DFT results

Task: estimate the PBEsol result for ordered AlP0.4As0.6 (space group Imm2, no. 44).
Answer: lowest ω_opt(Γ) (< 0 if imaginary) 76.57 1/cm, average ε_∞ 9.018, average κ_L at 300 K 37.55 W m-1 K-1, lattice thermal conductivity (κ_xx + κ_yy + κ_zz)/3 at 300 K with one isotope per element 37.55 W m-1 K-1 and directionally averaged long-wavelength refractive index 3.003

Q: What does HSE06 give for intermetallic AuInSn2 (space group P4mm, no. 99) (remark: doubtful: it relaxed to a cell whose proportions differ from the given one's by over 8%)?
A: The volume per atom is 24.0 Å3/atom.

Q: What does PET-OMat-S (machine-learned potential) give for Si2CGe (space group I-42d, no. 122) ((001) in-plane biaxial strain of -2.25%)?
A: The strain energy is 11.57 meV/atom and the mean in-plane normal stress in the tension-positive convention is -5.561 GPa.

Q: What does EAM (force field) give for TiAu4 (space group I4/m) (+0.75% uniaxial strain along [100])?
A: The volume per atom is 17.4 Å3/atom.

Task: estimate the HSEsol result for Ti2CN (space group Pnnm, no. 58).
Answer: calculated band-gap energy 0.00 eV

Q: What does PBEsol give for intermetallic BaSrCu (space group I4mm, no. 107)?
A: The calculated band-gap energy is 0.00 eV.

Q: What does SCAN+rVV10 give for L12 TiIr3?
A: The density of states N(E) averaged over approximately E_F ± 0.2 eV is 0.582 states/eV per atom and the average v_F is 5.326 10⁵ m/s.

Task: estimate the HSE06 result for the potassium tantalum arsenide KTaAs2 (space group I-42d, no. 122).
Answer: lowest ω_opt(Γ) (< 0 if imaginary) 23.58 1/cm

Task: estimate the PBEsol result for NaTlFe2Se4 (space group C2).
Answer: formation energy -0.44 eV per atom

Task: estimate the r²SCAN result for Sr3PdAs4 (space group Immm) (-1.2% biaxial strain in the (001) plane).
Answer: volume per atom 26.9 Å3/atom

Q: What does SOGGA give for Sn3Pb3S2Se4 (space group C2, no. 5)?
A: The volume per atom is 26.0 Å3/atom.

Q: What does r2SCAN+rVV10+SOC give for intermetallic Y2IrIn (space group P4/mmm, no. 123)?
A: The formation energy is -0.75 eV per atom.

Q: What does PBEsol give for the copper palladium phosphide CuPdP (space group F-43m, no. 216)?
A: The volume per atom is 14.2 Å3/atom.

Q: What does HISS+SOC give for Cs2Li4PSb (space group Pmm2, no. 25)?
A: The calculated minimum direct band gap is 1.439 eV.

Q: What does PET-OMat-S (machine-learned potential) give for the gadolinium gallium oxide GdGa3O6 (space group R3, no. 146) ([0001] axis strained uniaxially by +2.4%)?
A: The lowest ω_opt(Γ) (< 0 if imaginary) is 119.4 1/cm.

Q: What does PET-MAD-S 1.6 (machine-learned potential) give for Al2Ga2N3P (space group Cm, no. 8)?
A: The isotropic shear modulus μ (Hill approximation) is 87.72 GPa, the Hill-averaged Young's modulus is 222.1 GPa, the highest Γ-point phonon frequency of the simulation cell is 644.4 1/cm, the energy relative to the composition-weighted average of Ga4N3P and Al4N3P in their Cm forms is -29.42 meV/atom, the ν (Hill average) is 0.266 and the calculated Vickers hardness (empirical relation) is 13.25 GPa.

Q: What does r²SCAN give for SnSTe (space group I212121) (-3% uniaxial strain along [100], other dimensions held)?
A: The strain energy is 3.241 meV/atom and the uniaxial stress (+ tensile, − compressive) is -1.024 GPa.

Task: estimate the DD-PBE0 result for Cs2K3NaH4F2 (space group C2, no. 5) ((001) in-plane biaxial strain of +1.5%).
Answer: calculated band-gap energy 6.06 eV

Q: What does PBEsol give for the hafnium nickel germanide HfNiGe (space group Pnma, no. 62) (in the unit cell of TiNiGe)?
A: The density of states N(E) averaged over approximately E_F ± 0.4 eV is 0.355 states/eV per atom.

In the lab, Li2O (Fm-3m) shows a static permittivity of 8.06 (by infrared reflectivity, on a single crystal).
Q: What does r²SCAN give for the lithium oxide Li2O (space group Pnma, no. 62) ((001) in-plane biaxial strain of +1.2%)?
A: The static ε_r is 14.8.

Task: estimate the r²SCAN result for the scandium gallium gold oxide ScGaAu2O6 (space group P2/m, no. 10).
Answer: formation energy -1.52 eV per atom

Q: What does vdW-DF3-opt1 give for IrRh3 (space group Pm-3m)?
A: The volume per atom is 13.8 Å3/atom.

Q: What does PET-MAD-S 1.6 (machine-learned potential) give for SiO2 (space group C2221, no. 20) ([001] axis strained uniaxially by +4.5%) (remark: doubtful: the cell's symmetry or starting geometry may have kept it from a lower structure)?
A: The strain energy is 4.706 meV/atom and the uniaxial stress (+ tensile, − compressive) is 0.556 GPa.

Task: estimate the LDA result for Na2SrBiF (space group P4/mmm).
Answer: stiffness matrix element C33 86.00 GPa, stiffness matrix element C44 23.70 GPa, ν (Hill average) 0.204, polycrystalline longitudinal elastic wave velocity v_l 3.837 km/s, polycrystalline transverse sound velocity 2.340 km/s and Debye temperature derived from elastic moduli 271.7 K